## FeCoPtNi (Pmmm, No. 47), uniaxial strain ∥ [001]: +1.6%
DFT (PBE) results
density of states within about 0.2 eV of the Fermi level: 0.664 states/eV per atom
spin polarisation near the Fermi level: -40.06 %
largest spin moment on one atom: 2.842 μB

## ordered Hf0.5Zr0.5W0.5Mo1.5 (R3m, No. 160), (0001) plane strained biaxially by +3%
DFT (PBE) results
density of states within about 0.2 eV of the Fermi level: 0.520 states/eV per atom

## InGa4N3As2 (R3m, No. 160)
DFT-LDA results
density of states within about 0.2 eV of the Fermi level: 0.107 states/eV per atom

## V2F (Fmmm, No. 69), keeping the Ta2F lattice
RPBE results
density of states within about 0.2 eV of the Fermi level: 1.139 states/eV per atom
mean Fermi velocity: 2.381 10⁵ m/s

## YGaN2 (P4/mmm, No. 123)
PW91 results
remark: doubtful
density of states within about 0.2 eV of the Fermi level: 0.142 states/eV per atom

## Ge3C (P3m1, No. 156), (10-10) plane strained biaxially by +2.4%
DFT (PBEsol) results
density of states within about 0.2 eV of the Fermi level: 0.188 states/eV per atom
energy relative to the unstrained cell: 11.98 meV/atom
mean in-plane stress, positive in tension: 4.533 GPa

## WVSe2Te2, two-dimensional (2D) nanosheet
PW91 results
density of states within about 0.2 eV of the Fermi level: 0.490 states/eV per atom

## Zr3Mn3Bi2 (R32), on the lattice of Zr3Mo3Bi2
DFT (PBE) results
density of states within about 0.2 eV of the Fermi level: 1.132 states/eV per atom
spin polarisation near the Fermi level: -18.93 %
largest spin moment on one atom: 2.845 μB

## Zr3Mo3GaSn (R3, No. 146), external pressure of 3 GPa
r²SCAN+rVV10 results
density of states within about 0.2 eV of the Fermi level: 1.016 states/eV per atom

## TiW4Ru5 (P4/mmm, No. 123), keeping the TiNb4Ru5 lattice
DFT (PBEsol) results
remark: doubtful
density of states within about 0.2 eV of the Fermi level: 1.203 states/eV per atom

## TiVGe2 (Pmmm, No. 47), external pressure of 6 GPa
r2SCAN meta-GGA results
density of states within about 0.2 eV of the Fermi level: 0.633 states/eV per atom

## FeCoNi2 (F-43m, No. 216)
DFT (PBE) results
density of states within about 0.2 eV of the Fermi level: 1.143 states/eV per atom
mean Fermi velocity: 2.163 10⁵ m/s
spin polarisation near the Fermi level: -71.75 %
largest spin moment on one atom: 2.712 μB

## ordered Zr0.5Ti0.5PdSi2 (Pm, No. 6), [010], [001] shear strain component = +1.5%
DFT (PBEsol) results
density of states within about 0.2 eV of the Fermi level: 0.416 states/eV per atom
energy relative to the unstrained cell: 0.804 meV/atom
shear stress: 1.139 GPa

## Bi2RuFeO6 (R3), -0.8% uniaxial strain along [0001]
DFT (PBEsol) results
density of states within about 0.2 eV of the Fermi level: 0.693 states/eV per atom
spin polarisation near the Fermi level: 13.38 %
largest spin moment on one atom: 3.592 μB

## MgLa2Ni2 (P4/mbm, No. 127)
r2SCAN meta-GGA results
density of states within about 0.2 eV of the Fermi level: 0.733 states/eV per atom

## HfZr2CN2 (P3m1, No. 156), (11-20) plane strained biaxially by -2%
LAK results
density of states within about 0.2 eV of the Fermi level: 0.265 states/eV per atom

## L10 NiFe, (001) plane strained biaxially by +0.5%
DFT (PBE) results
density of states within about 0.2 eV of the Fermi level: 0.640 states/eV per atom
mean Fermi velocity: 4.675 10⁵ m/s
spin polarisation near the Fermi level: -47.32 %
largest spin moment on one atom: 2.645 μB
energy relative to the unstrained cell: 0.436 meV/atom
mean in-plane stress, positive in tension: 1.237 GPa
measured: unstrained NiFe (alloy, Fm-3m): ordered moment 2.6 μB (for Fe, neutron diffuse scattering)

## LiCoAl2 (Fm-3m, No. 225)
DFT (PBEsol) results
density of states within about 0.2 eV of the Fermi level: 0.554 states/eV per atom
mean Fermi velocity: 5.203 10⁵ m/s

## D022 MoAl3
r2SCAN meta-GGA results
density of states within about 0.2 eV of the Fermi level: 0.664 states/eV per atom
mean Fermi velocity: 3.611 10⁵ m/s

## Ir3CdN (Pm-3m, No. 221)
MS2 results
density of states within about 0.2 eV of the Fermi level: 0.840 states/eV per atom

## WReSe4 (P-6m2, No. 187)
DFT (PBEsol) results
density of states within about 0.2 eV of the Fermi level: 0.554 states/eV per atom
largest spin moment on one atom: 0.001 μB

## Fe3RhN (Pm-3m, No. 221)
DFT (PBE) results
density of states within about 0.2 eV of the Fermi level: 1.185 states/eV per atom
spin polarisation near the Fermi level: -5.17 %
largest spin moment on one atom: 2.145 μB

## SnTe2 (P63mc, No. 186)
PBEsol+D3(BJ)+SOC results
remark: doubtful
density of states within about 0.2 eV of the Fermi level: 0.476 states/eV per atom

## ScVSi2S2 (P4mm, No. 99)
DFT (PBEsol) results
density of states within about 0.2 eV of the Fermi level: 0.475 states/eV per atom